Calculated properties

When B3N2P (I-4m2) is calculated with optB88-vdW, the electron effective mass is 0.43 electron masses.
When half-Heusler ScNiSb (at 5 GPa) is calculated with PBEsol (remark: doubtful: the gap is so narrow that the bands may be inverted), the electron effective mass is 0.78 electron masses.
We ran PBEsol on NaNbO3 (R3c) (remark: doubtful) and found that its electron effective mass is 0.83 electron masses.
When 2H-LiNbS2 (P63/mmc) is calculated with PBEsol, the electron effective mass is 0.52 electron masses.
When CaMg2As2 (P-3m1, trigonal) is calculated with PBEsol, the electron effective mass is 0.36 electron masses.
We ran PBE+SOC on InAlP2 (P3m1, trigonal) (+1.6% biaxial strain in the (0001) plane, other dimensions held) and found that its electron effective mass is 0.19 electron masses.
As measured, unstrained SiC (zincblende, F-43m) has an electron mass of 0.31 m_e. We ran PBEsol on beta-carborundum (-1% uniaxial strain along [110]) and found that its electron effective mass is 0.29 electron masses.
When Na3As-type trilithium phosphide is calculated with PBEsol, the electron effective mass is 0.29 electron masses.
In the lab, C (Fd-3m) shows an electron mass of 0.386 m_e (diamond, single crystal, conductivity, time-resolved cyclotron resonance). We ran GLLB-SC on cubic diamond (carbon) and found that its electron effective mass is 0.39 electron masses.
We ran PBE on AlBN2 (P-4m2, tetragonal) (+3% shear strain between [001] and [100]) and found that its electron effective mass is 0.41 electron masses.
When CdPbS2 (P-4m2) is calculated with LDA, the electron effective mass is 0.35 electron masses.
We ran GFN1-xTB (tight binding) on cubic BAs (F-43m) (+3% biaxial strain in the (001) plane) and found that its electron effective mass is 0.39 electron masses.
When Cu2O (cuprite, Pn-3m) at ambient pressure is measured, the electron mass is 0.99 m_e. When cuprite (red copper oxide) (at 16 GPa) is calculated with TPSS, the electron effective mass is 0.97 electron masses.
We ran WC on Ba3PbSe4 (Pm-3m, cubic) and found that its electron effective mass is 0.18 electron masses.
When rock-salt MgSe (Fm-3m) (+3% uniaxial strain along [110], other dimensions held) is calculated with PBE, the electron effective mass is 0.29 electron masses.
When SrCP2 (R-3m, rhombohedral) is calculated with PBEsol, the electron effective mass is 0.23 electron masses.